{"formula": "Li2MgMn3O8", "sg": "R-3m", "case": "-2.4% biaxial (0001) strain at constant perpendicular cell length", "xc": "DFT-PBEsol", "largest atomic spin magnetic moment [μ_B]": 2.693, "experiment": "unstrained Li2MgMn3O8 (cation-ordered cubic spinel, P4332): ordered moment 3 μB (powder, for Mn, 1.8 K, SQUID magnetisation isotherm up to 7 T)"}
{"formula": "MgCu3O4", "sg": "P4mm", "xc": "DFT (LDA)", "D(E) averaged from about 0.2 eV below to about 0.2 eV above EF [states/eV per atom]": 0.393}
{"formula": "CdGaInTe4", "sg": "P222", "xc": "MACE-MPA-0 (machine-learned potential)", "ΔHf [eV per atom]": -0.4}
{"formula": "rock-salt ScS", "sg": "Fm-3m", "case": "+1.5% biaxial strain in the (110) plane, other dimensions held", "xc": "PET-OMAD-S (machine-learned potential)", "strain-induced change in total energy [meV per atom]": 5.662, "⟨σ∥⟩ (tension positive) [GPa]": 3.442}
{"formula": "NiAs-type SnCu", "sg": "P63/mmc", "case": "-4.5% uniaxial strain along [0001], other dimensions held", "xc": "DFT (LDA)", "remark": "doubtful", "strain-induced change in total energy [meV per atom]": 25.16}
{"formula": "CaNbO2S", "sg": "P4/mmm", "xc": "DFT-PBE", "remark": "without LO-TO splitting", "highest optical phonon frequency at Γ [cm-1]": 523}
{"formula": "Al2MnNi3", "sg": "P4/mmm", "xc": "LAK", "calculated band-gap energy [eV]": 0.0}
{"formula": "CGeTi2 MAX phase", "sg": "P6_3/mmc", "case": "under uniaxial strain of +1% in the [0001] direction", "xc": "LAK", "remark": "doubtful", "D(E) averaged from about 0.2 eV below to about 0.2 eV above EF [states/eV per atom]": 0.387}